When monoclinic LaNbSe4 (C2/c) is calculated with r²SCAN, the volume is 26.9 Å³/atom.
We ran SOGGA11-X on LiSi2P3 (Imm2) and found that its volume is 18.9 Å³/atom.
We ran PBEsol on hexagonal SnCu (P6/mmm) and found that its volume is 18.8 Å³/atom. In the lab, SnCu (P63/mmc) shows a volume of 19.33 Å³/atom (diffraction).
When tungstenite (WS2) (P63/mmc) (+0.75% biaxial strain parallel to (0001)) is calculated with MACE-MPA-0+D3(BJ) (machine-learned potential), the volume is 18.1 Å³/atom. Experimentally, unstrained WS2 (P63/mmc) has a volume of 17.68 Å³/atom (diffraction).
We ran r²SCAN on Ca2HfVSb4 (P2/m) and found that its volume is 27.0 Å³/atom.
We ran r²SCAN+rVV10 on hexagonal N (P63/mmc) and found that its volume is 19.1 Å³/atom.
We ran GAM on orthorhombic ordered Zr0.5Ti0.5SiO4 (C222) and found that its volume is 11.0 Å³/atom.
We ran HSE06 on LaInO3 (P63/mmc) (-1% uniaxial strain along [11-20]) and found that its volume is 15.6 Å³/atom. Experimentally, unstrained LaInO3 (Pnma) has a volume of 13.97 Å³/atom (295 K, diffraction).
We ran PBEsol+D3 on InAl2GaP3As (Amm2) and found that its volume is 21.9 Å³/atom.
When rhombohedral Cd2Zn3Al (R-3m) is calculated with r²SCAN, the volume is 17.6 Å³/atom.
When trigonal Te (P3121) (P = 1 GPa) is calculated with PBEsol, the volume is 31.2 Å³/atom. Measurements on Te (P3121) at ambient pressure find a volume of 34.00 Å³/atom (diffraction).
We ran HSE06 on tetragonal Nb4N3 and found that its volume is 11.7 Å³/atom.
When tetragonal HfTiZnIn (P4mm) (-1.2% biaxial strain parallel to (001)) is calculated with PET-OMAD-S (machine-learned potential), the volume is 17.7 Å³/atom.
We ran r²SCAN on trigonal ordered CaAuAs0.5P0.5 (P3m1) (remark: doubtful) and found that its volume is 21.6 Å³/atom.
We ran LDA on orthorhombic ordered Mg0.25Cd0.75F2 (Immm) and found that its volume is 13.8 Å³/atom.
When tetragonal ZrTe (P4/nmm) is calculated with LDA, the volume is 23.4 Å³/atom. In the lab, ZrTe (P-6m2) shows a volume of 23.68 Å³/atom (diffraction).
We ran HSE06 on trigonal NaLi2YAs2 (P-3m1) and found that its volume is 19.0 Å³/atom.
When trigonal LiMn3S4F2 (P-3m1) (+2% uniaxial deformation along [11-20]) is calculated with rVV10, the volume is 16.2 Å³/atom.
We ran SevenNet-l3i5+D3(BJ) (machine-learned potential) on orthorhombic CaZnO2 (Cmcm) and found that its volume is 12.5 Å³/atom.
We ran r²SCAN on orthorhombic TaSi (Pnma) (+1% uniaxial deformation along [001]) and found that its volume is 15.2 Å³/atom.
We ran PBEsol on rhombohedral LuBiO3 (R-3) (P = 2 GPa) and found that its volume is 14.4 Å³/atom.
We ran vdW-DF-cx on K2LiSb (F-43m) and found that its volume is 30.0 Å³/atom.
When orthorhombic Zr2AuZn (Cmmm) is calculated with PET-OMat-S (machine-learned potential), the volume is 19.3 Å³/atom.
We ran r²SCAN on trigonal MgZn2S3 (P3m1) (P = 2 GPa) and found that its volume is 20.0 Å³/atom.